First-principles data

Formula	Symmetry	Functional	Result	observed
Li2CaZn	Fm-3m	r²SCAN	ρ 2.36 g/cm^3; formation energy ΔE_cp relative to the most competing phases 99 meV/atom; energy of cohesion 1.71 eV per atom; D(E_F) 0.79 per eV per atom	-
MgGa2Te2Se2	P1	r2SCAN+rVV10	magnetic moment per atom 0.00 Bohr magnetons per atom	-
AlZn2TeCl5	P1, No. 1	r2SCAN+rVV10	calculated min. direct gap 2.63 eV	-
Cs2SbI2Cl3	Cm, No. 8	r²SCAN	E_f -1.45 eV per atom	-
Al2LuLaO6	Pmc2_1, No. 26	r²SCAN	magnetic moment per atom 0.00 Bohr magnetons per atom	-
copper(I) orthovanadate (Cu3VO4)	I-42m, No. 121	HSE	calculated E_gap 1.81 eV	optical gap = 1.17 eV (roughly, at an unstated temperature, by diffuse reflectance, on a powder)
WPb2O4F2	Aea2, No. 41	r²SCAN	magnetic moment per atom 0.00 Bohr magnetons per atom	-
KH2F3	Immm, No. 71	r²SCAN	cell volume per atom 14.9 Å³/atom	-